Calculated properties

HISS gives monoclinic CaSrBaS3 in C2/m a hole eff. mass (directional harmonic avg.) of 0.559 mₑ, a VRH shear modulus G of 32.78 GPa, an E_VRH of 81.44 GPa, a maximum zone-centre phonon frequency ω_max of the modelled cell of 293.5 cm-1, a ΔE_mix vs. P-3m1 Ba2CaS3 and P-3m1 Sr2CaS3 of 14.63 meV/atom and a ν (Hill average) of 0.242.
DFT-PBEsol predicts that orthorhombic Ru4Sr2Ge2AsP in Amm2 has a lowest optical phonon frequency at Γ (imaginary shown as negative) of 108.7 cm-1.
HISS+SOC predicts that tetragonal Cu2RuNb in P4/mmm (on the lattice of NbRuIr2) has an electronic DOS in a window of about ±0.2 eV centered on the Fermi energy of 0.437 states/eV per atom and an average Fermi velocity of 4.979 10⁵ m/s.
DFT-HSE06 predicts that tetragonal CuLaSi3 in I4mm has an incompressibility of 97 GPa.
r2SCAN+D3(BJ)-ATM gives monoclinic TiCaSiO5 in C2/c a volume of 11.4 Å^3/atom. As measured, it has a volume of 11.49 Å³/atom (diffraction).
DFT-PBEsol gives triclinic Au2BaSiO3Se in P1 a lowest optical phonon frequency at Γ (imaginary shown as negative) of 41.06 cm-1, a relative permittivity ε_r (electronic contribution, averaged over directions) of 6.343 and a static refractive index n(0) averaged over directions of 2.518.
PET-OMAD-S (machine-learned potential) gives SrAgZnGa2 in I-4m2 a VRH shear modulus G of 27.71 GPa, an E_VRH of 71.82 GPa, an elastic stiffness c11 of 107.7 GPa, an elastic stiffness c12 of 17.97 GPa, an elastic stiffness c13 of 45.77 GPa and an elastic stiffness c33 of 95.94 GPa.
DFT (LDA) gives chalcopyrite SnZnP2 (+0.8% uniaxial strain along [001]) an E_strain of 0.355 meV/atom and an axial stress under uniaxial loading (tensile positive) of 0.666 GPa.
DFT-PBEsol predicts that tetragonal Li2KCsS2 in P4mm has a lowest optical phonon frequency at Γ (imaginary shown as negative) of 76.14 cm-1, a relative permittivity ε_r (electronic contribution, averaged over directions) of 4.008, a static refractive index n(0) averaged over directions of 2.002 and a n_e − n_o of -0.033.
DFT (LDA) predicts that Mg3BN3 in P4/mmm has an elastic stiffness c33 of 288.8 GPa, an elastic stiffness c44 of 20.61 GPa, a ν (Hill average) of 0.317, a longitudinal sound velocity v_l (polycrystalline) of 8.358 km s⁻¹, a transverse elastic wave velocity in the polycrystal of 4.323 km s⁻¹ and a Debye temperature (elastic) of 661.6 K.
DFT-r2SCAN predicts that MgCu2GeSe4 in I-42m (-1.5% uniaxial strain along [001]) has an E_strain of 0.657 meV/atom and an axial stress under uniaxial loading (tensile positive) of -0.613 GPa.
DFT-PBEsol gives rhombohedral Ge4S7Te in R3m (remark: without LO-TO splitting) a highest Γ-point phonon frequency of 332 cm-1.
DFT (LDA) gives β-AlAgO2 (+3.6% shear strain between [001] and [010]) an E_strain of 1.544 meV/atom and a stress in shear of 1.139 GPa.
DFT-r2SCAN predicts that rhombohedral MoPd4 in R-3m has a (ρλ)_c of 16.20 10⁻¹⁶ Ω m².
DFT-r2SCAN predicts that monoclinic AuInI2 in C2/m (remark: without LO-TO splitting) has a highest Γ-point phonon frequency of 190 cm-1.
DFT-HSE06 predicts that D019 SnFe3 (-2.4% biaxial strain in the (0001) plane) has a volume of 14.4 Å^3/atom. Experiment gives unstrained SnFe3 (P63/mmc) a volume of 13.98 Å³/atom (diffraction).
DFT-HSE06 gives trigonal CuAuLa2Ge2 in P3m1 an electronic DOS in a window of about ±0.2 eV centered on the Fermi energy of 0.265 states/eV per atom.
DFT-HSE06 gives monoclinic GaSb4As5 in Cm a calculated E_g of 1.45 eV.
DFT-PBEsol predicts that rhombohedral PdMg2Sr in R3m has an elastic stiffness c13 of 21.76 GPa, an elastic stiffness c33 of 40.43 GPa, an elastic stiffness c44 of 15.32 GPa, an intraband plasma frequency ω_p (isotropic average) of 5.146 eV, an intraband plasma energy for polarisation parallel to the basal plane of 5.593 eV and a c-axis Drude plasma frequency of 4.108 eV.
DFT-PBEsol predicts that wurtzite InSb (+1.5% shear strain between [0001] and [1-100]) has an E_strain of 0.382 meV/atom and a stress in shear of 0.236 GPa.
DFT-HSE06 gives Na3Ag3Sb2 in R-3m (+2% uniaxial strain along [0001], other dimensions held) a lowest optical phonon frequency at Γ (imaginary shown as negative) of 40.16 cm-1.
HSE06+BSE gives trigonal Be2MgF6 in P-31m an exciton binding energy (lowest direct state) of 1.583 eV, an energy of the first bright exciton of 9.426 eV and a refractive index at 589 nm including excitonic effects of 1.499.
GFN1-xTB (tight binding) gives rhombohedral Zr3S2Se4 in R3 (remark: doubtful: it relaxed to a cell whose proportions differ from the given one's by over 8%; without LO-TO splitting) a highest Γ-point phonon frequency of 259 cm-1.
DFT-r2SCAN gives orthorhombic CdPd in Pnma an electronic DOS in a window of about ±0.2 eV centered on the Fermi energy of 0.376 states/eV per atom.